Simulation summary

vdW-DF3-opt1 run on Ir4Se3SF4 (space group R3m) finished: formation energy = -0.77 eV/atom
DFT (r2SCAN) run on B2 RuAl (space group Pm-3m) finished: electron-phonon resistivity at 300 K = 6.8 μΩ cm [experimental value: resistivity 14.3 μΩ cm (polycrystal, 300 K, van der Pauw)]
HISS+SOC run on Sr2NiCuSb2 (space group P-6m2), -1.2% equibiaxial strain in (0001) finished: electronic density of states near the Fermi level (within about 0.2 eV) = 0.191 states/eV per atom, ΔE vs. the undeformed cell = 3.840 meV per atom, mean in-plane stress (negative in compression) = -2.041 GPa
DFT-PBEsol run on Ti6PtSn2 (space group P-62m) finished: formation energy = -0.48 eV/atom